When the (1 0 0) surface plane of NiZrGe₂ (space group Pmn2₁) (film thickness 3.9 Å) is calculated with DFT-LDA, the surface energy σ is 1.50 J m⁻². We ran DFT (PBEsol) on the (001) surface of SrHfO3 (space group Pnma) (8.6 Å film) and found that its calculated band gap is 3.63 eV. Experimentally, SrHfO3 (Pnma) has a band gap of 6.1 eV (film, spectroscopic ellipsometry). When a sheet of δ-GaSe (space group P6₃mc) (1 layer thick) is calculated with r²SCAN+D3(BJ), the E_form is -0.63 eV/atom. We ran r²SCAN+SOC on the (1 1 0) surface plane of LaB₅C (space group P4mm) (film thickness 8.8 Å) and found that its DOS at the Fermi level is 0.124 states/eV per atom. When an In dopant on a Ge site (InGe) (next to 1 Ge and 3 Si) in Ge₂Si₃ (space group C2/m) (1 out of 12) is calculated with WC (remark: doubtful: it includes the strain energy of another functional's geometry), the substitution energy E_sub is 0.97 eV. We ran DFT (r2SCAN) on the (11-20) surface of LiGaAsI (space group R3m) (10.4 Å film) (remark: doubtful: it includes the strain energy of another functional's geometry) and found that its surface energy σ is 0.40 J m⁻². When AlCu₂Ag₂ (space group R3m) is calculated with MACE-MPA-0 (machine-learned potential), the frequency of the lowest Γ-point optical mode (negative values denote imaginary frequencies) is 48.20 cm^-1. We ran DFT (PBEsol) on ZnMn₂Te₃ (space group P-3m1) and found that its unit cell dimension a is 3.915 Å and its unit cell dimension c is 9.963 Å. We ran DFT (r2SCAN) on the (10-10) surface plane of MoTaN₂ (space group P-3m1) (film thickness 7.4 Å) and found that its electron work function is 4.40 eV. When the (1 0 0) surface plane of WTaSi₄ (space group C2/m) (film thickness 16.0 Å) is calculated with PW91, the calculated band gap is 0.00 eV. We ran vdW-DF on the (0 0 1) surface plane of rock-salt MgO (film thickness 10.6 Å) and found that its ionization potential is 5.16 eV. Experiment gives MgO (Fm-3m) an ionisation energy of 6.7 eV (MIES). We ran DFT (PBEsol) on NiCo₂Si₆ (space group P-3m1) and found that its E_form is -0.55 eV/atom. When Pt2Pd4GeSi2 (space group Amm2) is calculated with SevenNet-l3i5 (machine-learned potential) (remark: without LO-TO splitting), the highest Γ-point phonon frequency is 395 cm^-1. We ran MACE-MPA-0 (machine-learned potential) on ZrHf₂CN₂ (space group I4/mmm) and found that its E_form is -1.58 eV/atom. We ran RPBE on the (0 0 1) surface plane of bunsenite (NiO) (film thickness 8.4 Å) (remark: not the ground state) and found that its net magnetic moment μ is 0.92 Bohr magnetons per atom. When the (1 0 0) surface plane of MnP-type PdSi (film thickness 5.6 Å) is calculated with DFT (PBE), the mean density of states in a window of roughly ±0.2 eV centred on EF is 0.444 states/eV per atom.